{"compound": "K2BrCl", "space_group": "P4/mmm", "method": "PBE", "energy of mixing from KCl and KBr in the Pm-3m structure [meV/atom]": 8.448}
{"compound": "trigonal S", "space_group": "P3₁21, No. 152", "measured": "S (native sulfur, Fddd): band gap 2.6 eV (approximate)", "method": "PBEsol+D3", "calculated widest gap near the Fermi level [eV]": 2.437, "calculated gap between filled and empty levels [eV]": 2.437}
{"compound": "hexagonal Na₆SbBi", "space_group": "P6̄m2, No. 187", "system": "(112̄0) surface, slab thickness = 13.4 Å", "method": "HSE06", "calculated band gap [eV]": 0.5}
{"compound": "monoclinic ordered Sn₀.₂₅Ge₀.₇₅Se₀.₂₅S₀.₂₅Te₀.₅", "space_group": "Pm, No. 6", "method": "PBEsol", "remark": "doubtful: it includes the strain energy of another functional's geometry", "energy of mixing from SnGe3Se2Te2 and SnGe3S2Te2 in the Pm structure [meV/atom]": 1.616}
{"compound": "trigonal ordered Ge₀.₇₅Si₀.₂₅", "space_group": "P3m1, No. 156", "method": "PBE", "calculated band gap [eV]": 0.0}
{"compound": "rhombohedral GeS", "space_group": "R3m, No. 160", "system": "(112̄0) surface, slab thickness = 22.6 Å", "measured": "GeS (Pnma): electron affinity 4.11 eV (photoemission ionisation energy minus band gap)", "method": "HSE06", "electron affinity [eV]": 3.9}
{"compound": "TiNi2AuZn2", "space_group": "P4mm", "system": "neutral B interstitial, 24-atom cell, from the pure elements", "method": "r²SCAN", "remark": "doubtful: it includes the strain energy of another functional's geometry", "defect formation energy [eV]": 0.1}
{"compound": "trigonal NbTaSrBa₃O₉", "space_group": "P3m1, No. 156", "method": "MACE-MPA-0+D3(BJ) (machine-learned potential)", "volume [Å³ per atom]": 16}
{"compound": "monoclinic SnZrS₂Se₂", "space_group": "Pm, No. 6", "system": "two-dimensional crystal, 2-layer slab", "method": "LDA", "remark": "doubtful", "work function [eV]": 6.1}
{"compound": "KHg2", "space_group": "Imma", "measured": "volume 30.55 Å³/atom (diffraction)", "method": "MACE-MPA-0 (machine-learned potential)", "volume [Å³ per atom]": 34}
{"compound": "rhombohedral TaLi₂SbO₆", "space_group": "R3̄, No. 148", "system": "(112̄0) surface, slab thickness = 10.4 Å", "method": "r²SCAN", "electron affinity [eV]": 4.4}
{"compound": "marcasite FeTe₂", "system": "neutral missing Fe atom (V_Fe), 24-atom cell, Fe-rich growth conditions", "method": "PBE", "defect formation energy [eV]": 1.2}
{"compound": "Cd2SeS", "space_group": "P-4m2", "method": "PBE+D4", "volume [Å³ per atom]": 27}
{"compound": "tetragonal Ni₃Co₃Fe₂", "space_group": "P4̄m2, No. 115", "method": "PET-OMat-S (machine-learned potential)", "energy of formation [eV per atom]": 0.0}
{"compound": "orthorhombic ordered Hf₀.₅Ti₀.₅Si₂", "space_group": "F222, No. 22", "method": "SevenNet-l3i5 (machine-learned potential)", "shear modulus (Hill average) [GPa]": 63.30, "Young's modulus (Hill average) [GPa]": 166.4}
{"compound": "orthorhombic NbTi₂Hf₂C₃N₂", "space_group": "Imm2, No. 44", "method": "LDA", "remark": "doubtful: it includes the strain energy of another functional's geometry", "energy of mixing from Hf2Ti2NbN5 and Hf2Ti2NbC5 in the Imm2 structure [meV/atom]": -41.15}